Compound, Symmetry, System, Method, Result, experimental value
B2 N3 Sc1, C2/m, -, PBE, lattice constant a 12.21 Å; b lattice parameter 2.608 Å; lattice parameter c 7.716 Å; calculated density 3.292 g/cm^3; average nearest-neighbor distance 1.583 Å; conventional unit-cell parameter β 117.0 °, -
Ge2 Si2 Ta1 Ti3, Pmmm, -, PBE, lattice constant a 3.650 Å; b lattice parameter 4.579 Å; lattice parameter c 7.542 Å, -
B20 NiSi, -, -, PBEsol, lattice constant a 4.476 Å; calculated density 6.426 g/cm^3; average nearest-neighbor distance 2.347 Å; shortest nearest-neighbor distance 2.347 Å, "NiSi (B31 (MnP type), Pnma): density = 5.86 g/cm³"
CoP3, Im-3, -, PBE, lattice constant a 7.718 Å, a = 7.707 Å
cubic SrTiO₃, -, -, r2SCAN, lattice constant a 3.913 Å, a = 3.907 Å (powder X-ray diffraction)
ordered Zr₀.₄Ti₀.₆N, R3̄m, "point defect Ta_Zr, substituted fraction x = 1/8", PBEsol, "lattice constant a 3.068 Å; lattice parameter c 37.62 Å; doped-site bond distance d_avg, averaged over the 6 nearest neighbours 2.191 Å; change in average atomic volume -0.682 %", -
WAl12, Im-3, -, PBE, lattice constant a 7.585 Å; calculated density 3.863 g/cm^3; average nearest-neighbor distance 2.736 Å; shortest nearest-neighbor distance 2.736 Å, "a = 7.58 Å (powder diffraction), density = 3.88 g/cm³ (cubic)"
Br1 Sb1 Se1, Pnma, -, PBE+D3(BJ), lattice constant a 8.271 Å; b lattice parameter 3.995 Å; lattice parameter c 10.21 Å, "Br1 Sb1 Se1 (Pnma): a = 8.321, b = 4.017, c = 10.23 Å (film, X-ray diffraction, on the paper's own axes)"
Cd1 Te1, -, "(110) thin film, approximately 12 Å thick", PBE, lattice constant a 4.681 Å; b lattice parameter 6.619 Å; average nearest-neighbor distance 2.826 Å; thickness between the outermost atoms 9.780 Å, -
TiWAl6, Cmmm, -, r2SCAN, lattice constant a 5.362 Å; b lattice parameter 8.386 Å; lattice parameter c 5.368 Å, -
SnSi7Ge8, P1, "P substituting for Ge (site 8 of 8), 1 in 16", PBE, "lattice constant a 4.031 Å; b lattice parameter 6.912 Å; lattice parameter c 13.80 Å; doped-site bond distance d_avg, averaged over the 4 nearest neighbours 2.359 Å; change in average atomic volume -0.815 %", -
MnP-type PtSi, -, "point defect Ag_Pt, 6.25% Ag doping", PBEsol, "lattice constant a 5.602 Å; b lattice parameter 3.602 Å; lattice parameter c 5.942 Å; doped-site bond distance d_avg, averaged over the 10 nearest neighbours 2.696 Å; change in average atomic volume 0.657 %", -
ordered Cd₀.₅Zn₀.₅SnO₃, R3, "point defect Ta_Sn (site 1 of 2), substituted fraction x = 1/8", PBEsol, "lattice constant a 5.419 Å; lattice parameter c 14.43 Å; doped-site bond distance d_avg, averaged over the 6 nearest neighbours 2.009 Å; change in average atomic volume 0.769 %", -
Ag5Cu2Al5, P3m1, "Pb substituting for Ag (next to 6 Ag and 6 Al), 6.67% Pb", PBE, "lattice constant a 2.877 Å; lattice parameter c 28.31 Å; doped-site bond distance d_avg, averaged over the 12 nearest neighbours 3.236 Å; change in average atomic volume 4.255 %", -
ordered Sn₀.₂Si₀.₈C, I4̄, "point defect B_C (next to 4 Si), substituted fraction x = 1/20", PBEsol, "lattice constant a 7.116 Å; lattice parameter c 4.502 Å; doped-site bond distance d_avg, averaged over the 4 nearest neighbours 1.973 Å; change in average atomic volume 1.151 %", -
Al1 As1 Ga2 P2, P3m1, -, PBEsol, lattice constant a 3.903 Å; lattice parameter c 9.567 Å, -